Simulation summary

When unstrained ZnS (F-43m) is measured, the highest zone-centre phonon is 278 cm⁻¹ (at 16 K, by Raman scattering).
Task: estimate the Stillinger-Weber (force field) result for zinc blende ZnS (space group F-43m, no. 216) ((001) plane strained biaxially by -3.6%) (remark: without LO-TO splitting).
Answer: highest phonon wavenumber at q = 0 (without LO–TO splitting) 480 cm⁻¹

Task: estimate the MACE-MPA-0+D3(BJ) (machine-learned potential) result for tetragonal Sr2PbTiO6 (space group I4/m, no. 87) (remark: without LO-TO splitting).
Answer: highest phonon wavenumber at q = 0 (without LO–TO splitting) 724 cm⁻¹

Experiment gives unstrained CoAl2O4 (Fd-3m) a highest zone-centre phonon of 751 cm⁻¹ (powder, Raman).
Q: What does rigid-ion Morse (force field) give for CoAl2O4 spinel ((001) plane strained biaxially by +1.2%) (remark: without LO-TO splitting)?
A: The highest phonon wavenumber at q = 0 (without LO–TO splitting) is 926 cm⁻¹.

Task: estimate the r2SCAN result for trigonal ScGaAl2N4 (space group P3m1, no. 156) (remark: without LO-TO splitting).
Answer: highest phonon wavenumber at q = 0 (without LO–TO splitting) 797 cm⁻¹

Task: estimate the MACE-MPA-0 (machine-learned potential) result for Li2MnTa3O8 (space group R3m) (remark: without LO-TO splitting).
Answer: highest phonon wavenumber at q = 0 (without LO–TO splitting) 705 cm⁻¹

Task: estimate the PET-MAD-S 1.6 (machine-learned potential) result for trigonal PbSiCSn (space group P3m1, no. 156) (remark: without LO-TO splitting).
Answer: highest phonon wavenumber at q = 0 (without LO–TO splitting) 728 cm⁻¹

Task: estimate the PET-MAD-S 1.6 (machine-learned potential) result for orthorhombic ordered Mg0.5Zn0.5O (space group Pmc21, no. 26) (uniaxially strained by -1.6% along [100]) (remark: without LO-TO splitting).
Answer: highest phonon wavenumber at q = 0 (without LO–TO splitting) 563 cm⁻¹

Q: What does MACE-MPA-0 (machine-learned potential) give for tetragonal PbSnHf2O6 (space group P4/mmm, no. 123) (remark: without LO-TO splitting)?
A: The highest phonon wavenumber at q = 0 (without LO–TO splitting) is 747 cm⁻¹.

Q: What does MACE-MPA-0 (machine-learned potential) give for In2PAs (space group P3m1) (remark: without LO-TO splitting)?
A: The highest phonon wavenumber at q = 0 (without LO–TO splitting) is 287 cm⁻¹.

As measured, Si0.5Ge0.5 (diamond-type random alloy, Fd-3m) has a highest zone-centre phonon of 490 cm⁻¹ (film, 300 K, Raman scattering).
Q: What does MACE-MPA-0 (machine-learned potential) give for orthorhombic ordered Si0.5Ge0.5 (space group Pmma, no. 51) ((010) plane strained biaxially by +2%) (remark: without LO-TO splitting)?
A: The highest phonon wavenumber at q = 0 (without LO–TO splitting) is 386 cm⁻¹.

Task: estimate the rigid-ion Morse (force field) result for ilmenite-type ZnSnO3 (space group R-3, no. 148) (remark: without LO-TO splitting).
Answer: highest phonon wavenumber at q = 0 (without LO–TO splitting) 756 cm⁻¹

Task: estimate the MACE-MPA-0 (machine-learned potential) result for orthorhombic SrPbSc4O8 (space group Amm2, no. 38) (remark: without LO-TO splitting).
Answer: highest phonon wavenumber at q = 0 (without LO–TO splitting) 600 cm⁻¹